Simulation summary

Compound  Space group  Case  Method  Remark  Result  measured
CdTe3Zn2  P3m1  -  DFT (LDA)  -  theoretical smallest direct gap 0.838 eV  -
ordered AlP0.5As0.5  R3m  (11-20) facet, t_film = 9.9 Å  DFT-PBEsol  -  ionization energy 5.5 eV  -
ZrAl3  C2/m  -  DFT-PBEsol  -  density of states within about 0.4 eV of the Fermi level 0.263 states/eV per atom  -
Rh2Sn  Pnma  aluminum substitutional on tin (Al(Sn)), 1-in-8 replacement  DFT-PBEsol  -  substitution energy -0.8 eV  -
F4InTi  P-43m  neutral missing indium atom (V(In)), 24-atom simulation cell  DFT-PBEsol  -  net spin moment of the cell 3 μB; largest spin moment on one atom 0.473 μB  -
TiC  P63/mmc  -  PET-OMAD-S (machine-learned potential)  -  volume 12 Å³/atom  TiC (Fm-3m): volume = 10.13 Å³/atom (diffraction)
CuO  P42/mmc  neutral Cu vacancy, 32-atom cell  PW91  -  density of states within about 0.4 eV of the Fermi level 0.544 states/eV per atom  -
Ag2AuMg3Y3  Amm2  -  DFT-r2SCAN  doubtful: the cell and its end members may not have kept one structure  energy of mixing from YAgMg and YAuMg in the P-62m structure -1.091 meV/atom  -
lead tetrafluoride (PbF4)  I4/mmm  -  r²SCAN+rVV10  -  mean electron effective mass 0.66 m_e  -
NNaSn  P63mc  (11-20) facet, t_film = 5.0 Å  DFT-HSE06  -  electron affinity 3.1 eV  -
wurtzite indium nitride  -  -  DFT (LDA)  -  volume 15 Å³/atom  volume = 15.39 Å³/atom (diffraction)
chalcopyrite copper indium diselenide  -  (110) facet, t_film = 6.2 Å  PW91  -  ionization energy 5.2 eV  CuInSe2 (I-42d): ionisation energy = 5.65 eV (single crystal, (011) face, photoelectron spectroscopy)